When a neutral Rh-on-Ru antisite in RuRhAl2 [P4/mmm] (32-atom cell, from the pure elements) is calculated with GGA-PBE (remark: doubtful: it includes the strain energy of another functional's geometry), the E_f is -1.07 eV.
We ran HSE06@PBE on AgBiAsCl [R3m, rhombohedral] and found that its calculated band gap Eg is 1.00 eV.
When a neutral Vac_Al center in sapphire (Al₂O₃) (40-site supercell, μ_O at the O-rich limit) is calculated with DFT-LDA (remark: doubtful: it includes the strain energy of another functional's geometry), the E_f is 3.97 eV.
We ran GGA-PBEsol on I substituting for S (6-fold site) in a sheet of Sb2S3 (under -0.5% of biaxial strain in its plane, 3.7% I) (remark: doubtful) and found that its total spin magnetic moment of the cell is 0.442 μB and its largest local magnetic moment (spin contribution) is 0.011 μB.
We ran WC on a (010)-oriented HfTa₃ surface [Cmmm, orthorhombic] (thickness t = 11.8 Å) (remark: doubtful: it includes the strain energy of another functional's geometry) and found that its surface energy γ is 2.21 J/m².
In experiments on undoped PbFCl (P4/nmm), the optical gap is 4.59 eV (single crystal, transmission edge). When a neutral Vac_Pb center in matlockite (PbFCl) (supercell of 24 atoms) is calculated with HSE06@PBE, the calculated widest band gap in the vicinity of the Fermi level is 3.534 eV.
We ran PET-OMat-S (machine-learned potential) on a Sb_Sn center in Sn₂GeSe₆ [P3̄m1, trigonal] (1 out of 8) (remark: doubtful: it includes the strain energy of another functional's geometry) and found that its substitution energy E_sub is 0.59 eV.
We ran PBE+D3(BJ) on In substituting for Si in Ge5Si [P3m1] (1 in 4) (remark: doubtful: it includes the strain energy of another functional's geometry) and found that its substitution energy E_sub is 0.73 eV.
When the (11-20) surface of Si3Ge2Sn [P3m1] (6.0 Å film, hydrogen-capped) is calculated with DFT-LDA, the calculated min. direct gap is 1.401 eV.
When CaZnCu₄O₆ [Pmm2, orthorhombic] is calculated with LDA+U, the mean atomic volume is 10.1 Å³ per atom.
When an Al_Si center in HfSiC₂ [R3m, rhombohedral] (1 out of 7) is calculated with GGA-PBEsol, the calculated widest band gap in the vicinity of the Fermi level is 1.236 eV and the calculated gap between the highest occupied and lowest unoccupied levels is 0.000 eV.
When a (100)-oriented orthorhombic NiSi surface [Pnma, orthorhombic] (thickness t = 7.8 Å) is calculated with GGA-PBE, the mean nearest-neighbor separation is 2.285 angstrom, the film thickness (nucleus to nucleus) is 6.856 angstrom and the minimum nearest-neighbour distance is 2.247 angstrom.
When CoNiSi₄ [Pmmn, orthorhombic] is calculated with MACE-MPA-0 (machine-learned potential), the mean atomic volume is 13.2 Å³ per atom.
We ran LAK on a neutral Sn_Ge center (next to 3 S and 3 Se) in SnGe₂SSe₂ [P3m1, trigonal] (supercell of 24 atoms) (remark: doubtful: the k-points may have missed a band edge, or a crossing of bands) and found that its calculated gap between the highest occupied and lowest unoccupied levels is 0.108 eV.
When ordered Ta₀.₅Nb₀.₅P [Cm, monoclinic] is calculated with SCAN (remark: doubtful: it includes the strain energy of another functional's geometry), the E_f is -1.02 eV atom⁻¹.
When a (001)-oriented monoclinic Ag₂CO₃ surface (thickness t = 14.8 Å) is calculated with rSCAN, the ionisation energy is 6.55 eV.
We ran DFT-LDA on a 2D slab of WReS₄ [Cm, monoclinic] (2L) and found that its work function is 4.52 eV.
When PbSnSeTe [R3m, rhombohedral] is calculated with PET-MAD-S 1.6 (machine-learned potential), the mean atomic volume is 31.3 Å³ per atom.
When PbSb2O6 (P-31m) is measured, the optical gap is 3.54 eV (taking the edge as indirect, at an unstated temperature, by diffuse reflectance, on a powder). We ran WC on rosiaite (PbSb₂O₆) and found that its calculated band gap Eg is 1.83 eV.
When a (101̄0)-oriented wurtzite GaP surface [P6₃mc, hexagonal] (thickness t = 6.7 Å) is calculated with GGA-PBE, the mean nearest-neighbor separation is 2.321 angstrom, the film thickness (nucleus to nucleus) is 4.953 angstrom and the minimum nearest-neighbour distance is 2.281 angstrom.
When the (11-20) surface of Ga5As2Sb3 [R3m] (4.2 Å film) is calculated with MACE-MPA-0 (machine-learned potential), the surface energy γ is 0.39 J/m².
Experimentally, Ge (Fd-3m) has a volume of 22.63 Å³/atom (diffraction). We ran PET-OMat-S (machine-learned potential) on diamond-cubic Ge and found that its mean atomic volume is 24.0 Å³ per atom.
When HgZn2S2Se [Imm2] is calculated with Stillinger-Weber (force field), the lowest q = 0 optical phonon frequency ν_opt (minus sign if imaginary) is 82.01 1/cm.
When a (112̄0)-oriented Li₄AgCuSb₂ surface [R3m, rhombohedral] (thickness t = 6.9 Å) is calculated with r²SCAN+D4, the ionisation energy is 3.50 eV.